DFT results

PBEsol gives ZnV4GeC2 (P-6m2, no. 187) a formation energy of -0.5 eV per atom.

AM05 gives MnCuPt8 (P4/m) (remark: not the ground state; doubtful: it includes the strain energy of another functional's geometry) a formation energy of -0.1 eV per atom.

r2SCAN-L predicts that Ga4BAs5 (R3m, no. 160) (remark: doubtful: it includes the strain energy of another functional's geometry) has a formation energy of -0.2 eV per atom.

PBEsol gives SnCu2MnTe3Se (Cm, no. 8) a formation energy of -0.1 eV per atom.

HSE06+D3(BJ) gives Cu2TeI6 (R-3) a formation energy of -0.5 eV per atom.

SCAN gives AlAgPtCu (F-43m, no. 216) (remark: doubtful: it includes the strain energy of another functional's geometry) a formation energy of -0.4 eV per atom.

rSCAN predicts that MgBaO2 (P3_121, no. 152) (remark: doubtful: it includes the strain energy of another functional's geometry) has a formation energy of -2.9 eV per atom.

r²SCAN predicts that HfMgN2 (R-3m, no. 166) has a formation energy of -1.7 eV per atom.

rMS-RPBEl gives IrPO4 (I4_1md, no. 109) a formation energy of -0.9 eV per atom.

In the lab, SiSe2 (Ibam) shows a formation enthalpy of -180 kJ/mol, or -0.61 eV/atom (298 K, thermochemical tables). r²SCAN gives SiSe2 (I-42d, no. 122) a formation energy of -0.5 eV per atom.

rev-vdW-DF2 predicts that Pd2Zr3Hf (P4mm, no. 99) (remark: doubtful: it includes the strain energy of another functional's geometry) has a formation energy of -0.5 eV per atom.

r²SCAN predicts that SnAg2BeO4 (I-4, no. 82) has a formation energy of -1.3 eV per atom.

PBEsol predicts that Hg5SeTe4 (I-4, no. 82) has a formation energy of -0.2 eV per atom.

PBEsol predicts that Mo2TiSb (P4_2/mmc, no. 131) has a formation energy of -0.2 eV per atom.

PET-MAD-S 1.6 (machine-learned potential) gives BaInAlTe4 (P4/nbm) a formation energy of -1.1 eV per atom.

r2SCAN+SOC gives Sn3Si3Ge2 (Cm) a formation energy of 0.1 eV per atom.

SG4 predicts that Zn2HgCdTe4 (P-42m, no. 111) has a formation energy of -0.3 eV per atom.

RPA@r2SCAN predicts that BaAsH (R3m, no. 160) has a formation energy of -0.8 eV per atom.

HSE06 predicts that Lu2S2Se (Immm) has a formation energy of -2.2 eV per atom.

PET-OMat-S (machine-learned potential) predicts that Sn4CGe3 (P-4m2, no. 115) has a formation energy of 0.4 eV per atom.

PBEsol predicts that CoRh2Au (I-4m2) has a formation energy of 0.2 eV per atom.

SevenNet-l3i5 (machine-learned potential) gives MgAuIn (F-43m) a formation energy of -0.4 eV per atom.

BLYP predicts that Ga6Ca (P4/mmm, no. 123) (remark: doubtful: it includes the strain energy of another functional's geometry) has a formation energy of -0.2 eV per atom.

r²SCAN gives BiAgCaBa (F-43m, no. 216) a formation energy of -0.7 eV per atom.

r2SCAN+D3(BJ) gives Hg2CdTeSSe (P2_1, no. 4) a formation energy of -0.4 eV per atom.

r2SCAN+D4 predicts that Cs2Mg2PBi (P4mm, no. 99) has a formation energy of -0.6 eV per atom.

PBEsol gives TaTl3Se4 (I-43m, no. 217) a formation energy of -0.5 eV per atom.

r²SCAN predicts that AuNiZr2 (P4mm, no. 99) has a formation energy of -0.4 eV per atom.

r2SCAN-L gives HfTi2C2 (R-3m) (remark: doubtful: it includes the strain energy of another functional's geometry) a formation energy of -0.9 eV per atom.

SCAN+rVV10 predicts that Ga6P5As (P-4m2, no. 115) has a formation energy of -0.4 eV per atom.

HSE06 gives NiAu2Ga (Pmmm) a formation energy of 0.0 eV per atom.

RPA@r2SCAN predicts that TiScN (P3m1, no. 156) (remark: doubtful: it includes the strain energy of another functional's geometry) has a formation energy of -1.2 eV per atom.